Crystal, Symmetry, System, Method, Result, observed
PtCsRbI6, #216, -, PBEsol, bulk modulus 12 GPa, -
KHAs2O6, #14, under biaxial strain of +2.4% in the (100) plane, PBE, theoretical band gap 2.60 eV, -
ideal beta-cristobalite germanium dioxide, #227, -, SevenNet-0 (machine-learned potential), volume 21.3 Å³ per atom, GeO2 (P42/mnm): volume 9.22 Å³/atom (diffraction)
ZrPtNi2Si4, Pm, +4.5% shear strain between [010] and [001], PBEsol, density of states within about 0.2 eV of the Fermi level 0.392 states/eV per atom; energy relative to the unstrained cell 5.624 meV/atom; shear stress 2.741 GPa, -